formula & symmetry & system & method & remark & result & experiment \\
\hline
La-Pd-Zn compound La$_{4}$PdZn & P4/mcc, #124 & (101) surface plane, d$_{slab}$ = 9.3 Å & WC & - & E$_{vac}$ − E$_{F}$ 2.12 eV & - \\
Ba$_{2}$Zn$_{2}$PAsO & Cm, #8 & Hg incorporated on the Zn sublattice (site 2 of 2), 1 of 8 replaced & DFT (LDA) & doubtful: it includes the strain energy of another functional's geometry & substitution energy 0.73 eV & - \\
Y-Mn-Pt compound YMnPt$_{6}$ & P4/mmm, #123 & Cu incorporated on the Pt sublattice (next to 4 Mn and 8 Pt), 1 of 24 replaced & DFT-PBEsol & - & near-Fermi-level density of states (DOS, window half-width ≈ 0.4 eV) 0.740 states/eV per atom; near-E$_{F}$ spin polarization 18.84 %; largest local magnetic moment (spin contribution) 3.805 μB & - \\
Ni-Cu compound Ni$_{7}$Cu$_{2}$ & P$\bar{3}$1m, #162 & neutral Ni on the Cu site, periodic cell with 27 atoms & DFT-PBEsol & - & near-Fermi-level density of states (DOS, window half-width ≈ 0.4 eV) 1.470 states/eV per atom; near-E$_{F}$ spin polarization -54.56 %; M$_{tot}$ per cell 11.57 μB; largest local magnetic moment (spin contribution) 0.583 μB & - \\
silver tantalum nitride (AgTaN$_{2}$) & I$\bar{4}$2d, #122 & - & DFT-PBEsol & - & volume 14.4 A^3/atom & - \\
Sc2Co3Ga & P63/mmc & - & DFT-r2SCAN & - & magnetic moment per atom 0.63 μB per atom & - \\
niobium silicide (Nb$_{10}$Si$_{7}$) & P$\bar{3}$1m, #162 & neutral Nb vacancy defect (site 2 of 3), in the niobium-rich limit, using a cell of 34 atoms & r2SCAN-L & doubtful: it includes the strain energy of another functional's geometry & E$_{form}$ 2.14 eV & - \\
Sr3NBi & Pm-3m & As substituting for N, 1 in 7 & DFT-HSE06 & - & calculated largest E$_{g}$ near the Fermi energy 0.853 eV; calculated occupied-unoccupied gap 0.853 eV & undoped Sr3NBi (Pm-3m): band gap 0.89 eV (powder, diffuse reflectance) \\
ZnSiO$_{3}$ & Ibam, #72 & Bi incorporated on the Si sublattice, 1 of 8 replaced & rev-vdW-DF2 & doubtful: it includes the strain energy of another functional's geometry & substitution energy 6.99 eV & - \\
In6AlPAs6 & Imm2 & Si substituting for As (site 3 of 3), 1 in 12 & DFT-r2SCAN & doubtful & M$_{tot}$ per cell 0.408 μB; largest local magnetic moment (spin contribution) 0.065 μB & - \\
SrCaNiZn & R3m & neutral Ca-on-Zn antisite, 28-atom cell & vdW-DF2 & - & near-Fermi-level density of states (DOS, window half-width ≈ 0.4 eV) 0.701 states/eV per atom & - \\
SrScPt2In & I-4m2 & Mg substituting for In, 1 in 5 & MACE-MPA-0 (machine-learned potential) & - & substitution energy -0.13 eV & - \\
ScSeS(010) surface & P$\bar{1}$, #2 & d$_{slab}$ = 9.6 Å & SevenNet-0 (machine-learned potential) & - & surface formation energy 0.25 J/m2 & - \\
Co-Cu compound CoCu & R$\bar{3}$m, #166 & (10$\bar{1}$1) surface plane, d$_{slab}$ = 8.5 Å & HISS & doubtful: it includes the strain energy of another functional's geometry & surface formation energy 1.39 J/m2 & - \\
zirconium sulfide (Zr$_{2}$S$_{3}$) & P$\bar{3}$1c, #163 & neutral Zr vacancy defect (site 3 of 3), in the zirconium-rich limit, using a cell of 40 atoms & MACE-MPA-0 (machine-learned potential) & - & E$_{form}$ 2.85 eV & - \\
Sc-Zr-Ga compound ScZrGa$_{4}$ & Imm2, #44 & (010) surface plane, d$_{slab}$ = 13.1 Å & r2SCAN+SOC & - & E$_{vac}$ − E$_{F}$ 4.35 eV & - \\